## NbW2 in I4/mmm, (001) surface, 4.8 Å film
PBE results
average distance from each atom to its closest neighbor: 2.681 Å
height difference between the highest and lowest nuclei in the film: 2.841 Å
minimum distance between any two atoms: 2.681 Å

## HfSe₆Zr₂ in R3̄, ultrathin sheet, 4 layers
PBE+D3(BJ) results
calculated minimum vertical band gap: 1.014 eV

## Hf2SnSiO8 in P-1
PBEsol results
Sn–neighbour distance averaged over the 6 closest atoms: 2.063 Å

## Sb₂SeTe₂ in R3m, ultrathin sheet, 1 layer
HSE06@PBE results
calculated energy gap: 1.18 eV
expt.: bulk Sb2SeTe2 (alloy, R-3m): band gap = 0.24 eV (300 K, infrared transmission)

## WSiC2 in P3m1, (11-20) surface, 6.2 Å film
PET-OMat-S (machine-learned potential) results
surface energy per unit area: 2.00 J/m²

## vacancy-ordered double perovskite Br₆Cs₂Pt in Fm3̄m
SevenNet-0 (machine-learned potential) results
mean atomic volume: 36.8 A^3/atom

## 1T-Te₂Ti, ultrathin sheet, 5 layers
r2SCAN+D3(BJ) results
work function φ: 4.97 eV
expt.: Te2Ti (1T-CdI2 type, P-3m1): work function = 5.5 eV ((001) face, very-low-energy electron diffraction)

## Sr2GaAl2Ge in Pmm2, Pb substituting for Ga, 1 in 4
PBEsol results
density of states within about 0.4 eV of the Fermi energy: 0.380 states/eV per atom